DFT results

| Formula | Space group | System | Theory | Remark | Result | experiment |
|---|---|---|---|---|---|---|
| P42/nmc HfO₂ containing 6.25 cation% La, compensating O vacancies on 1.56% and further uncompensated O vacancies on 1.56% of the O sites | - | unstressed, disorder represented by a single Hf₃₀La₂O₆₂ quasirandom cell | HSE | not checked against measurements; the tetragonal cell is distorted, and is tetragonal only on average | theoretical band gap (counting any defect levels) 2.37 eV | - |
| rutile GeO₂ | P4₂/mnm | - | GGA-PBEsol | this method missed its lab check | theoretical band gap 1.59 eV | band gap 4.68 eV (rutile, 10 K, optical absorption) |
| B3-type GaN with Yb at 4.17% cation-site occupancy | - | unstressed, disorder represented by a single Ga₄₆Yb₂N₄₈ quasirandom cell | HSE06 on r2SCAN+rVV10 geometries | this method missed its lab check; 4f levels left out | theoretical band gap (counting any defect levels) 3.09 eV | - |
| polar orthorhombic (Pca21) HfO2 with W on 6.25% of the cation sites and compensating vacancies on 3.12% of the cation sites | - | stress-free, one quasi-random Hf29W2O64 cell, uniform polarization reversal with oxygen crossing the cation planes, through Pbcm | HSE06 on r2SCAN+rVV10 geometries | - | theoretical band gap (at the transition state) 3.81 eV | - |
| orthorhombic Pbca (antipolar) Hf₀.₅Zr₀.₅O₂ doped with Al at a 6.25% cation-site fraction and O-deficient through 1.56% compensating and 3.12% uncompensated O-site vacancies | - | unstressed, disorder represented by a single Hf₁₅Zr₁₅Al₂O₆₁ quasirandom cell | HSE06 on r2SCAN+rVV10 geometries | not checked against measurements | theoretical band gap (counting any defect levels) 2.13 eV | - |
| zinc blende ZnO with Ca on 8.33% of the cation sites | - | stress-free, one quasi-random Zn44Ca4O48 cell | HSE06 on r2SCAN+rVV10 geometries | this method missed its lab check | theoretical band gap (counting any defect levels) 2.65 eV | - |
| wurtzite Al₀.₇₅Sc₀.₂₅N with C and O substituting for 4.17% and 4.17% of the anions, respectively | - | unstressed, disorder represented by a single Al₃₆Sc₁₂C₂N₄₄O₂ quasirandom cell | HSE | this method missed its lab check | theoretical band gap (counting any defect levels) 3.75 eV | - |
| orthorhombic Pca2_1 Hf₀.₅Zr₀.₅O₂ with Gd and Ga on 6.25% and 6.25% of the cation sites and compensating V_O on 3.12% of the O sites | - | zero external stress, single Hf₁₄Zr₁₄Gd₂Ga₂O₆₂ SQS cell, concerted ferroelectric switching by O migration across the cation layers via Pbcm | HSE06 on r2SCAN+rVV10 geometries | includes an atom's hop to another site; 4f levels left out | theoretical band gap (at the transition state) 5.15 eV | - |
| B3-type AlN with Y at 50% cation-site occupancy | - | unstressed, disorder represented by a single Al₂₄Y₂₄N₄₈ quasirandom cell | HSE06 on r2SCAN+rVV10 geometries | this method missed its lab check | theoretical band gap (counting any defect levels) 3.34 eV | - |
| wurtzite AlN doped with 16.7% La on the cation sites | - | (0001) thin film under +2% biaxial strain, one quasirandom Al₄₀La₈N₄₈ supercell | HSE06 on r2SCAN+rVV10 geometries | this method missed its lab check | theoretical band gap (counting any defect levels) 3.58 eV | - |
| nonpolar orthorhombic Pbcn polymorph of HfO₂ in which Gd occupies 6.25% and Ti occupies 3.12% of the metal sites while vacancies on 1.56% of the O sites maintain electroneutrality | - | unstressed, disorder represented by a single Hf₂₉Gd₂TiO₆₃ quasirandom cell | HSE06 on r2SCAN+rVV10 geometries | not checked against measurements; 4f levels left out | theoretical band gap (counting any defect levels) 4.94 eV | - |
| TiO₂ (rutile phase, 8-f.u. supercell, 1 Ti replaced with Ge) | - | strained (110) film, lattice-matched in plane to IrO₂, space group No. 8, Cm | r2SCAN+rVV10 | not checked against measurements; for one orientation of the dopants | theoretical band gap 2.29 eV | - |
| wurtzite GaN doped with 33.3% La on the cation sites | - | (0001) thin film under 0% biaxial strain, one quasirandom Ga₃₂La₁₆N₄₈ supercell | HSE06 on r2SCAN+rVV10 geometries | this method missed its lab check | theoretical band gap (counting any defect levels) 2.29 eV | - |
| layered hexagonal (held flat) Al0.83Sc0.17N with compensating vacancies on 2.08% of the cation sites and compensating vacancies on 2.08% of the N sites | - | stress-free, one quasi-random Al39Sc8N47 cell | r2SCAN+rVV10 | the same calculation in HSE06 missed its lab check | theoretical band gap (counting any defect levels) 1.54 eV | - |
| B3-type GaN with Er at 41.7% cation-site occupancy | - | unstressed, disorder represented by a single Ga₂₈Er₂₀N₄₈ quasirandom cell | HSE06 on r2SCAN+rVV10 geometries | this method missed its lab check; 4f levels left out | theoretical band gap (counting any defect levels) 2.82 eV | - |
| Sn:ZrO₂, monoclinic P21/c, with Sn on 6.25% of cation sites and uncompensated V_O on 1.56% of O sites | - | unstressed, disorder represented by a single Zr₃₀Sn₂O₆₃ quasirandom cell | HSE | not checked against measurements | theoretical band gap (counting any defect levels) 3.40 eV | - |
| the 180° domain wall on (010) in polar orthorhombic (Pca21) HfO2 | - | with the tetragonal pattern reversed and the polar layers in register, which is locally Pbca, at +1% biaxial strain across the polar axis | HSE06 on r2SCAN+rVV10 geometries | not checked against measurements | theoretical band gap (of a single domain, on the supercell's k-mesh) 6.10 eV; theoretical band gap (with the walls, on the supercell's k-mesh) 5.99 eV; VBM shift relative to a single domain -0.01 eV; conduction band edge energy referenced to the single-domain conduction band edge -0.12 eV | - |
| wurtzite ZnO doped with 8.33% Mn on the cation sites | - | unstressed, disorder represented by a single Zn₄₄Mn₄O₄₈ quasirandom cell | r2SCAN+rVV10 | the same calculation in HSE06 missed its lab check | theoretical band gap (counting any defect levels) 0.07 eV | - |
| ilmenite CdHfO₃ | - | relaxed to zero stress, R3̄ symmetry | HSE06 on r2SCAN+rVV10 geometries | not checked against measurements; the ilmenite-type cell's phonons weren't tested | theoretical band gap 4.65 eV | - |
| polar orthorhombic (Pca21) ZrO2 with La on 12.5% of the cation sites and compensating vacancies on 3.12% of the O sites | - | (111) film at 0% biaxial strain, one quasi-random Zr28La4O62 cell | HSE06 on r2SCAN+rVV10 geometries | not checked against measurements; the polar phase is strongly distorted | theoretical band gap (counting any defect levels) 5.16 eV | - |
| monoclinic (P21/c) ZrO2 with Y on 6.25% of the cation sites, Ti on 3.12% of the cation sites and compensating vacancies on 1.56% of the O sites | - | stress-free, one quasi-random Zr29Y2TiO63 cell | DFT-LDA | not checked against measurements | theoretical band gap (counting any defect levels) 2.77 eV | - |
| antipolar orthorhombic (Pbca) ZrO2 with Ti on 6.25% of the cation sites | - | clamped to the polar phase's (001) plane at +3% biaxial strain, in its own lowest orientation, one quasi-random Zr30Ti2O64 cell | r²SCAN | not checked against measurements | theoretical band gap (counting any defect levels) 3.31 eV | - |
| antipolar o-Hf₀.₅Zr₀.₅O₂ (Pbca) with Ge substituted at 6.25% of the cation sites | - | on a (001) polar-phase template at +2% epitaxial strain, in its own energetically favored orientation, one Hf₁₅Zr₁₅Ge₂O₆₄ quasirandom configuration | HSE06 on r2SCAN+rVV10 geometries | not checked against measurements | theoretical band gap (counting any defect levels) 4.88 eV | - |
| Mg/O co-substituted zinc-blende Al₀.₆₇Sc₀.₃₃N with cation-site Mg and anion-site O fractions of 2.08% and 2.08% respectively | - | unstressed, disorder represented by a single Al₃₁Sc₁₆MgN₄₇O quasirandom cell | DFT-LDA | the same calculation in HSE06 missed its lab check | theoretical band gap (counting any defect levels) 2.72 eV | - |